DFT results

With WC, we obtain for PdNiSi4 (R-3m, rhombohedral) a heat of formation of -0.30 eV per atom.
With MACE-MPA-0 (machine-learned potential), we obtain for BaPbHf2O6 (Pmm2, orthorhombic) a heat of formation of -3.13 eV per atom.
With SCAN, we obtain for beta-trisilicon tetranitride (initial structure: P63/m) (remark: doubtful: it includes the strain energy of another functional's geometry) a heat of formation of -1.24 eV per atom. In experiments on it, the formation enthalpy is -828 kJ/mol (powder, 298.15 K, fluorine combustion calorimetry).
With DFT-PBE, we obtain for TiCoGe2 (P4/mmm, tetragonal) a heat of formation of -0.25 eV per atom.
Calculations on La2PbZrO6 (R-3, rhombohedral) with DFT-PBE yield a heat of formation of -2.84 eV per atom.
With SevenNet-0 (machine-learned potential), we obtain for MgSiO3 (Pbcn) a heat of formation of -2.84 eV per atom. Experiment gives it a formation enthalpy of -3087.9 kJ/mol for Mg2Si2O6 (protoenstatite, 298 K).
Calculations on ordered Cs1.5Rb0.5LiInI6 (R3m, rhombohedral) with DFT-PBEsol yield a heat of formation of -1.25 eV per atom.
Calculations on PbSnO2 (I-4m2) with SevenNet-l3i5 (machine-learned potential) (remark: doubtful: it includes the strain energy of another functional's geometry) yield a heat of formation of -1.22 eV per atom.